First-principles data

monoclinic FeNi$_{2}$ (P2/m, monoclinic), (001)-oriented surface, 18.1 Å thick layer | optB88-vdW | E$_{vac}$ − E$_{F}$ 4.9 eV
orthorhombic Au$_{2}$AgSn (Cmcm, orthorhombic), (001)-oriented surface, 12.3 Å thick layer | r²SCAN | E$_{vac}$ − E$_{F}$ 4.6 eV
B3 zinc monoxide, (110)-oriented surface, 9.8 Å thick layer | TPSS | computed minimum direct energy gap 1.222 eV [lab value: bulk ZnO (zinc blende, F-43m): band gap = 3.27 eV]
trigonal elemental selenium (P3$_{2}$21, trigonal) | PBE+D3(BJ) | lattice parameter a 4.059 Å | c lattice constant 5.132 Å [lab value: a = 4.36 Å (γ, hexagonal)]
monoclinic Zn$_{2}$Al$_{3}$ (C2/m, monoclinic), (001)-oriented surface, 17.9 Å thick layer | GGA-PBEsol | electronic density of states near the Fermi level (within about 0.2 eV) 0.343 states/eV per atom
2H-barium manganese trioxide (P6$_{3}$/mmc, hexagonal) | GGA-PBE (remark: not the ground state) | lattice parameter a 5.759 Å | c lattice constant 4.926 Å | ρ 5.640 g/cm3 | avg. NN distance r$_{NN}$ 2.114 Å | minimum nearest-neighbour distance 1.920 Å [lab value: a = 5.7, c = 4.816 Å (295 K, powder X-ray diffraction); BaMnO3 (β, hexagonal, P63/mmc): density = 6.11 g/cm³ (X-ray density)]
cubic Na$_{5}$Ag$_{3}$Se$_{4}$ (P-43m, cubic) | r²SCAN | ρ 4.441 g/cm3 | avg. NN distance r$_{NN}$ 2.824 Å | lattice parameter a 6.558 Å | average distance from Na to its 4 nearest neighbors 2.850 Å | average distance from Ag to its 4 nearest neighbors 2.824 Å
orthorhombic ordered Zr$_{0.5}$Ti$_{0.5}$Si (Pmn2$_{1}$, orthorhombic) | SevenNet-l3i5 (machine-learned potential) (remark: without LO-TO splitting) | highest-frequency Γ mode without LO–TO splitting 412 1/cm
MoS2, neutral S vacancy in a sheet, under -2.4% of biaxial strain in its plane, 36-atom cell | RPBE | conduction band minimum below the vacuum level 4.5 eV
monoclinic ordered Sn$_{0.125}$Si$_{0.875}$C (Pm, monoclinic), neutral $\mathrm{V_{C}}$ center (site 6 of 8), 32-site supercell | GGA-PBEsol | average outward displacement of the defect's nearest neighbors 0.004 Å | greatest distance moved by any host atom 0.129 Å
TiNiSi-type MnCoSi, (010)-oriented surface, 3.6 Å thick layer | GGA-PBEsol | net magnetic moment μ 1.5 μ_B/atom
rhombohedral Bi2Se3 (R-3m), As substituting for Se (3-fold site), 8.33% As | r2SCAN+rVV10 | computed maximum bandgap in the neighbourhood of the Fermi energy 0.272 eV | computed occupied-unoccupied gap 0.000 eV [lab value: undoped Bi2Se3 (tetradymite type, R-3m): band gap = 0.28 eV]
tetragonal BaCuRuAs$_{2}$ (I-4m2, tetragonal), neutral $\mathrm{Ru_{Cu}}$ center, 25-site supercell | GGA-PBE | electronic density of states near the Fermi level (within about 0.4 eV) 0.707 states/eV per atom
BaZrFe4P4 (C2/m), (010) surface, 7.7 Å film | GGA-PBE (remark: doubtful) | avg. NN distance r$_{NN}$ 2.290 Å | extent of the slab's atomic coordinates along the surface normal 7.782 Å | minimum nearest-neighbour distance 2.095 Å
orthorhombic Hf$_{3}$TaSi$_{8}$ (C222, orthorhombic), neutral $\mathrm{V_{Si}}$ center (next to 4 Hf, 9 Si and 1 Ta), 24-atom host supercell, chemical potentials taken from the elemental phases | LDA (remark: doubtful: it includes the strain energy of another functional's geometry) | energy of formation 2.6 eV
trigonal LaAl$_{2}$Ge$_{2}$ (P-3m1, trigonal), (11-20)-oriented surface, 6.5 Å thick layer | GGA-PBEsol | E$_{vac}$ − E$_{F}$ 3.7 eV